With rev-vdW-DF2, we obtain for a neutral Sn vacancy (site 3 of 3) in La4PdSn3 in Pmm2 (32-atom cell) a N(E) within ~0.4 eV of E$_{F}$ of 0.944 states/eV per atom.

Calculations on the (101) surface of W$_{3}$Cr$_{2}$ in P4/mmm (11.9 Å film) with HSEsol (remark: doubtful: it includes the strain energy of another functional's geometry) yield a surface energy per unit area of 3.48 J/m^2.

With GGA-PBEsol, we obtain for Ni$_{3}$Cu$_{2}$Al in P-3m1 a lowest Γ-point phonon frequency excluding acoustic modes (imaginary reported as negative) of 112.0 cm⁻¹.

Calculations on ScGe3 in Cmcm with r2SCAN+D3(BJ) yield a N(E) within ~0.4 eV of E$_{F}$ of 0.323 states/eV per atom.

Calculations on a neutral vacancy on the Sr sublattice (VSr) (16-fold site) in Sr$_{3}$Zn$_{2}$Al$_{7}$ in C2/m (36-atom cell, from the pure elements) with HSE (remark: doubtful: it includes the strain energy of another functional's geometry) yield a defect formation enthalpy ΔH$_{f}$ of 2.02 eV.

Calculations on a neutral Si vacancy in Ca5Si2Bi in Fmmm (32-atom cell) with r²SCAN yield a N(E) within ~0.4 eV of E$_{F}$ of 0.386 states/eV per atom.

With GGA-PBEsol, we obtain for a neutral V-on-Sc antisite in ScV3B8 in P6/mmm (48-atom cell) a N(E) within ~0.4 eV of E$_{F}$ of 0.354 states/eV per atom.

In the lab, Ba2BiTaO6 (R-3) shows a band gap of 3.2 eV (film, 40 nm, optical absorption). With HSE, we obtain for vanadium at the Bi position in monoclinic Ba$_{2}$BiTaO$_{6}$ (1 in 4) a calculated maximum bandgap in the neighbourhood of the Fermi energy of 2.717 eV, a calculated E$_{gap}$ (HOMO-LUMO) of 2.717 eV, a total spin magnetic moment of the cell of 2 μ_B and a maximum atom-resolved spin moment of 1.637 μ_B.